{"compound": "Al5P3As2", "space_group": "C2, no. 5", "system": "neutral point defect V_P (site 1 of 2), 30-atom cell", "method": "GW (G₀W₀@r2SCAN)", "calculated largest energy gap near the Fermi level [eV]": 0.894, "calculated E_gap (HOMO-LUMO) [eV]": 0.648}
{"compound": "Mg4HfSnO8", "space_group": "F-43m", "system": "Sb substituting for Sn, 1 in 4", "method": "HISS", "calculated largest energy gap near the Fermi level [eV]": 3.574, "calculated E_gap (HOMO-LUMO) [eV]": 1.307, "cell spin magnetic moment [Bohr magnetons]": 1, "max. atomic spin moment m_s [Bohr magnetons]": 0.147}
{"compound": "trirutile-type MgBi2O6", "system": "point defect Li_Bi, 1 in 8", "method": "PBE0-1/3", "remark": "doubtful", "calculated largest energy gap near the Fermi level [eV]": 2.202, "calculated E_gap (HOMO-LUMO) [eV]": 2.202, "experimental value": "MgBi2O6 (P42/mnm): band gap = 1.8 eV (approximate, n-type conducting)"}
{"compound": "ZrWMoS6", "system": "neutral point defect Mo_S (next to 2 Mo and 1 W) in a sheet, 27-atom cell", "method": "HISS", "remark": "doubtful", "calculated largest energy gap near the Fermi level [eV]": 0.357}
{"compound": "Pb6S2Se3Te", "space_group": "Pm, no. 6", "system": "point defect Ge_Pb (site 5 of 6), 1 in 12", "method": "PBEsol", "calculated largest energy gap near the Fermi level [eV]": 0.251, "calculated E_gap (HOMO-LUMO) [eV]": 0.251}
{"compound": "KYIn2I6", "space_group": "R3", "method": "vdW-DF2", "calculated largest energy gap near the Fermi level [eV]": 2.603, "calculated E_gap (HOMO-LUMO) [eV]": 2.603}
{"compound": "Cs2PdS2", "space_group": "Cmc21, no. 36", "method": "r2SCAN", "calculated largest energy gap near the Fermi level [eV]": 1.281, "calculated E_gap (HOMO-LUMO) [eV]": 1.281}
{"compound": "Ca2AuO2Br", "space_group": "R-3m, no. 166", "system": "neutral point defect Au_Br, 24-atom cell", "method": "HSE06", "calculated largest energy gap near the Fermi level [eV]": 3.798, "calculated E_gap (HOMO-LUMO) [eV]": 3.798}
{"compound": "Sr2ZrPbO6", "space_group": "P21/c, no. 14", "method": "r2SCANh", "calculated largest energy gap near the Fermi level [eV]": 3.739, "calculated E_gap (HOMO-LUMO) [eV]": 3.739}
{"compound": "Ga5Al3N8", "space_group": "R3m", "method": "GW (G₀W₀@r2SCAN)", "calculated largest energy gap near the Fermi level [eV]": 3.687, "calculated E_gap (HOMO-LUMO) [eV]": 3.687}
{"compound": "Ba7Tl12Zn2S14", "space_group": "P1", "system": "middle pair", "method": "HSE06", "calculated largest energy gap near the Fermi level [eV]": 1.615, "calculated E_gap (HOMO-LUMO) [eV]": 1.615}
{"compound": "HfSn3S6Se2", "space_group": "P3m1, no. 156", "system": "neutral point defect Se_S (site 5 of 6), 36-atom cell", "method": "r2SCAN50", "calculated largest energy gap near the Fermi level [eV]": 3.530, "calculated E_gap (HOMO-LUMO) [eV]": 3.530}
{"compound": "KScS2", "space_group": "R-3m", "method": "r2SCAN+D3(BJ)", "calculated largest energy gap near the Fermi level [eV]": 2.097, "calculated E_gap (HOMO-LUMO) [eV]": 2.097}
{"compound": "WMo3S6Te2", "space_group": "Pm", "system": "neutral Te vacancy (next to 3 Mo), 24-atom cell", "method": "HSE06", "calculated largest energy gap near the Fermi level [eV]": 0.506, "calculated E_gap (HOMO-LUMO) [eV]": 0.506}
{"compound": "Ba3Hf2ZrO9", "space_group": "P-3m1, no. 164", "system": "neutral point defect V_Ba (site 1 of 2), 45-atom cell", "method": "r2SCAN+D3(BJ)-ATM", "calculated largest energy gap near the Fermi level [eV]": 4.110, "calculated E_gap (HOMO-LUMO) [eV]": 0.000}
{"compound": "Ag2ZnSiS4", "space_group": "Pc", "method": "HSE06", "calculated largest energy gap near the Fermi level [eV]": 2.926, "calculated E_gap (HOMO-LUMO) [eV]": 2.926, "experimental value": "band gap = 3.28 eV (monoclinic, direct)"}
{"compound": "tetragonal WO3", "space_group": "P4/ncc", "system": "Zn substituting for W, 1 in 8", "method": "HSE06", "remark": "doubtful: a hybrid seldom loses a moment, so this one has probably kept a false state from its start", "calculated largest energy gap near the Fermi level [eV]": 1.063, "calculated E_gap (HOMO-LUMO) [eV]": 0.000, "cell spin magnetic moment [Bohr magnetons]": 0.000, "max. atomic spin moment m_s [Bohr magnetons]": 0.511, "experimental value": "WO3 (P21/c): band gap = 2.7 eV (n-type)"}
{"compound": "InGa2Al5P8", "space_group": "Pm, no. 6", "system": "neutral point defect V_P (site 6 of 8), 32-atom cell", "method": "r2SCANh", "remark": "doubtful", "calculated largest energy gap near the Fermi level [eV]": 0.691, "cell spin magnetic moment [Bohr magnetons]": 0.500, "max. atomic spin moment m_s [Bohr magnetons]": 0.077}
{"compound": "yttrium orthoscandate (YScO3)", "space_group": "Imma, no. 74", "method": "HSE06", "calculated largest energy gap near the Fermi level [eV]": 5.221, "calculated E_gap (HOMO-LUMO) [eV]": 5.221, "experimental value": "YScO3 (phase not stated): band gap = 5.8 eV (film, co-sputtered on Ge)"}
{"compound": "Ga3Al3P4Sb2", "space_group": "Cm, no. 8", "system": "point defect In_Al (site 1 of 3), 1 in 9", "method": "SOGGA11-X", "calculated largest energy gap near the Fermi level [eV]": 3.010, "calculated E_gap (HOMO-LUMO) [eV]": 3.010}
{"compound": "Na2H4AlO4Cl", "space_group": "P4/nmm", "system": "neutral Na vacancy, 48-atom cell", "method": "r2SCAN", "calculated largest energy gap near the Fermi level [eV]": 5.329, "calculated E_gap (HOMO-LUMO) [eV]": 0.000}
{"compound": "dirubidium rhodizonate (RbC3O3)", "space_group": "C2/m, no. 12", "system": "neutral point defect He_i, 28-atom cell", "method": "MN12-SX", "calculated largest energy gap near the Fermi level [eV]": 2.373, "calculated E_gap (HOMO-LUMO) [eV]": 1.496}
{"compound": "KICl2", "space_group": "R-3m", "system": "neutral H interstitial, 28-atom cell", "method": "HSE06", "calculated largest energy gap near the Fermi level [eV]": 1.813, "calculated E_gap (HOMO-LUMO) [eV]": 1.813, "cell spin magnetic moment [Bohr magnetons]": 1, "max. atomic spin moment m_s [Bohr magnetons]": 0.336}
{"compound": "delafossite copper(I) gallium oxide", "space_group": "R-3m, no. 166", "system": "point defect Hg_Ga, 14.3% Hg", "method": "HSE06", "calculated largest energy gap near the Fermi level [eV]": 1.417, "calculated E_gap (HOMO-LUMO) [eV]": 0.000, "cell spin magnetic moment [Bohr magnetons]": 1, "max. atomic spin moment m_s [Bohr magnetons]": 0.181, "experimental value": "undoped CuGaO2 (R-3m): band gap = 2.55 eV (powder, optical absorption)"}